{"formula": "Gd₃Al₅O₁₂ garnet", "xc": "DFT-HSE06", "calculated energy band gap [eV]": 5.99, "lab value": "optical gap = 5.87 eV (garnet, UV/vis absorption)"}
{"formula": "MgSnAs2", "sg": "P-4m2", "xc": "QSGW", "calculated energy band gap [eV]": 1.05}
{"formula": "triclinic Sr₃₉LaCu₁₅HgO₆₄", "sg": "P1", "xc": "r²SCAN+U", "calculated energy band gap [eV]": 0.25}
{"formula": "LaRhSe3", "sg": "Pnma", "xc": "DD-RSH-CAM with spin-orbit coupling", "calculated energy band gap [eV]": 0.52}
{"formula": "RbCrGeSe2S2", "sg": "R3", "xc": "DFT-HSE06", "calculated energy band gap [eV]": 1.66}
{"formula": "trigonal Li₃ScI₆", "sg": "P31m", "xc": "DFT-r2SCAN", "calculated energy band gap [eV]": 2.66}
{"formula": "Pb2Bi2O4Se", "sg": "I4/mmm", "xc": "evGW0", "calculated energy band gap [eV]": 1.54}
{"formula": "hexagonal NbRe₅N₃", "sg": "P6₃mc", "xc": "DFT-HSE06", "calculated energy band gap [eV]": 0.00}
{"formula": "monoclinic KSrBi(BO₃)₂", "sg": "P2₁/m", "xc": "DFT-HSE06", "calculated energy band gap [eV]": 4.16}
{"formula": "monoclinic CuGaSiTe₂Se₂", "sg": "C2", "xc": "DD-r²SCANH with spin-orbit coupling", "calculated energy band gap [eV]": 1.84}
{"formula": "tetragonal CuAlTe₂", "sg": "P4̄m2", "xc": "DFT-HSE06", "calculated energy band gap [eV]": 1.66, "lab value": "CuAlTe2 (I-42d): band gap = 2.18 eV (single crystal, 80 K, absorption edge from transmission and reflection)"}
{"formula": "triclinic Cs₁₈Ti₄O₁₇", "sg": "P1̄", "xc": "DFT-HSE06", "calculated energy band gap [eV]": 2.31}